Q: What does r²SCAN+U give for Sc2CrVO6 [R3] (at 600 K)?
A: The median free path (heat carriers) is 16 nm, the median speed (heat carriers) is 4.1 km/s and the median lifetime (heat carriers) is 3.1 ps.

Q: What does PBEsol + spin-orbit coupling give for L10 AgAu [P4/mmm]?
A: The phonon-limited resistivity at 300 K is 3 μΩ cm.

Task: estimate the DFT (r2SCAN) result for HfH2S [R3m, #160] (600 K).
Answer: cubic forces at classical thermal displacements percent of harmonic 20, four phonon percent of heat carrying phonons scattering 11 and tunnelling percent of conductivity 2

In experiments on Ni3Sn4 (C2/m), the resistivity is 28.5 μΩ cm (polycrystal, 295 K, van der Pauw).
Q: What does PBEsol + spin-orbit coupling give for Ni3Sn4 [C2/m, #12]?
A: The phonon-limited resistivity at 300 K is 13 μΩ cm.

Task: estimate the r²SCAN+U result for ZnCo2SbO6 [P1, #1] (600 K).
Answer: lattice thermal conductivity within one 100 nm grain (a) 2.7 W/(m K), lattice thermal conductivity within one 100 nm grain (b) 2.8 W/(m K) and lattice thermal conductivity within one 100 nm grain (c) 2.4 W/(m K)

Q: What does DFT (r2SCAN) give for CaLaAlO4 [I4mm, #107]?
A: The powder d is 1.57 pm/V, the largest d with pump and harmonic polarised alike is 1.98 pm/V and the Miller ratio is 0.059 pm/V.

Q: What does r²SCAN+rVV10 give for Ge3AsP2 [C2/m, #12]?
A: The theoretical band gap is 0.7 eV.

Q: What does r²SCAN+U give for CrGeWO6 [P42nm, #102]?
A: The rms displacement along one axis at 298 K (Cr) is 0.051 Å, the rms displacement along one axis at 298 K (Ge) is 0.052 Å, the rms displacement along one axis at 298 K (W) is 0.047 Å and the rms displacement along one axis at 298 K (O) is 0.064 Å.